First-principles data

Compound, Space group, System, Method, Remark, Result, experiment
HfZr2NbN4, R-3m, "C atom occupying a N lattice site (CN) (next to 3 Hf and 3 Zr), with 6.25% carbon", SG4, -, density of states within about 0.4 eV of the Fermi level 0.317 states/eV per atom, -
Cd5HgSe6, Cm, "As substituting for Se (site 4 of 6), 1 in 18", HSE06, doubtful, computed widest gap near the Fermi level 0.397 eV, -
FePtPdNi, I-4m2, "neutral Pt antisite on the Pd site (PtPd), calculated in a cell of 32 atoms", PBEsol+DMFT, -, largest lasting moment of a d shell in the paramagnet 2.842 μB; largest instantaneous moment of a d shell 2.992 μB, -
CaSn2S3(110) surface, I4/mmm, t_film = 8.6 Å, PET-OMAD-S (machine-learned potential), -, surface energy 0.34 J/m², -
Ru2Ni3Al2Si3, Amm2, -, PBEsol, -, density of states within about 0.4 eV of the Fermi level 0.315 states/eV per atom; shear modulus (Hill average) 70.38 GPa; Young's modulus (Hill average) 190.5 GPa; highest zone-centre vibration of the computed cell 415.6 cm⁻¹; Poisson's ratio (Hill average) 0.353; longitudinal speed of sound in a polycrystal 6.526 km/s, -
Y2Co2Ga, C2/c, -, PBEsol, -, formation energy -0.42 eV per atom, -
ferroelectric LiTaO3, -, "Rh atom occupying a Li lattice site (RhLi), 1 in every 8 substituted", PBEsol, -, net spin moment of the cell 2 μB; largest spin moment on one atom 1.354 μB, -
Ti3NbCo4Si4, Pm, -, PBEsol, -, density of states within about 0.4 eV of the Fermi level 0.654 states/eV per atom; energy of mixing from NbCoSi and TiCoSi in the R-3m structure -1.554 meV/atom, -
Sb2STe2, P2/m, -, SCAN0, doubtful, computed band gap 0.80 eV, -
ZnAs2F12, P-1, "2D form, layer count 1", HSE06+D3, -, computed band gap 6.95 eV, -
α-AgAlO2, -, "Y atom occupying an Ag lattice site (YAg), 1 in every 7 substituted", PBEsol, -, computed widest gap near the Fermi level 1.390 eV; computed gap between filled and empty levels 0.000 eV, "undoped AgAlO2 (3-layer polytype, R-3m): band gap 3.2 eV (powder, diffuse reflectance)"
MgCdZnTe3(010) surface, Imm2, t_film = 4.5 Å, PBEsol, -, ionization energy 5.52 eV, -